Simulation summary

monoclinic AlCl3 (C2/m, monoclinic), free-standing 2D crystal, 2 layers by r²SCAN+D3(BJ) → directionally averaged hole effective mass (harmonic mean) 1.816 m_e
monoclinic Co3NiSi2 (Pm, monoclinic) by DFT (PBEsol) → heat of formation -0.56 eV/atom
orthorhombic HfPdSi(001) slab (Pnma, orthorhombic), 3.8 Å film by SevenNet-l3i5+D3(BJ) (machine-learned potential) → E_surf 2.50 J/m²
rhombohedral Sb2SeTe2 (R3m, rhombohedral), free-standing 2D crystal, 1 layer by r²SCAN+rVV10 (remark: doubtful) → E_vac − E_VBM 5.02 eV
tetragonal InN5Sc4 (I4/mmm, tetragonal) by DFT (PBE) (remark: doubtful: the gap is so narrow that the bands may be inverted) → electron effective mass m* 0.24 m_e
Sn8Se5S3 (Cm) by rev-vdW-DF2 → average distance between S and its 3 nearest neighbours 2.688 angstrom, average distance between Se and its 3 nearest neighbours 2.811 angstrom
RuCo (P-3m1), (10-10) surface, 4.6 Å film by DFT (PBE) → work function 4.83 eV
NiAl7 (P-6m2) by EAM (force field) (remark: doubtful: it relaxed to a cell whose proportions differ from the given one's by over 8%) → average volume per atom 15.6 Å3/atom
monoclinic AlInN5Sc3 (Cm, monoclinic) by r2SCAN meta-GGA → directionally averaged hole effective mass (harmonic mean) 0.514 m_e, mixing enthalpy with respect to C2/m Sc3In2N5 and C2/m Sc3Al2N5 22.47 meV/atom
rhombohedral Bi3Se4 (R-3m, rhombohedral) by r²SCAN+D4 → average volume per atom 29.3 Å3/atom; vs experiment: volume = 29.67 Å³/atom (diffraction)
monoclinic B2FeNi(010) slab (P21/m, monoclinic), 4.5 Å film by MACE-MPA-0 (machine-learned potential) → E_surf 2.46 J/m²
trigonal AlAs3Ga2(11-20) slab (P3m1, trigonal), 10.0 Å film by DFT (PBEsol) → E_vac − E_VBM 5.09 eV
Zr3CN2 (P-3m1) by DFT (PBE) → average DOS within approximately ±0.2 eV of the Fermi level 0.296 states/eV per atom
BaSi (Cmcm) by DFT (PBE) (remark: doubtful: it includes the strain energy of another functional's geometry) → heat of formation -0.38 eV/atom; vs experiment: formation enthalpy = -100.2 kJ/mol (powder, Knudsen effusion vapour pressures)
InAl2As2Sb (Imm2) by PET-OMat-S+D3(BJ) (machine-learned potential) → heat of formation -0.21 eV/atom
rhombohedral Bi2Se4Zn (R-3m, rhombohedral), free-standing 2D crystal, 1 layer by PBE+D3(BJ) → computed minimum direct energy gap 1.192 eV
rhombohedral AlNi(10-10) slab (R-3m, rhombohedral), 7.0 Å film by DFT-LDA → computed band gap Eg 0.00 eV; vs experiment: bulk AlNi (CsCl structure, Pm-3m): band gap = 0 eV (metallic, no gap)
Li4Br3Cl (Pm-3m) by PET-OMat-S+D3(BJ) (machine-learned potential) → mixing enthalpy with respect to Fm-3m LiCl and Fm-3m LiBr 11.32 meV/atom
hexagonal C2MnNb(10-10) slab (P63/mmc, hexagonal), 4.9 Å film by MACE-MPA-0 (machine-learned potential) → E_surf 1.56 J/m²
tetragonal Cu2S4SnZn (I-4, tetragonal), In_Sn, 1 in 4 by MACE-MPA-0 (machine-learned potential) → substitution energy -0.39 eV
tetragonal NbO4Ti(100) slab (I-4m2, tetragonal), 3.9 Å film by DFT (PBEsol) → E_surf 0.62 J/m²
A15 IrNb3 by DFT (PBEsol) → K0 239 GPa
trigonal AlGa3N4(11-20) slab (P3m1, trigonal), 7.9 Å film by HSE06@PBE → computed minimum direct energy gap 3.201 eV; vs experiment: AlGa3N4 (alloy, P63mc): band gap = 3.95 eV (film, 106 nm, 300 K, spectroscopic ellipsometry)
monoclinic CGe2Si (Cm, monoclinic) by DFT (PBEsol) (remark: doubtful) → average DOS within approximately ±0.2 eV of the Fermi level 0.320 states/eV per atom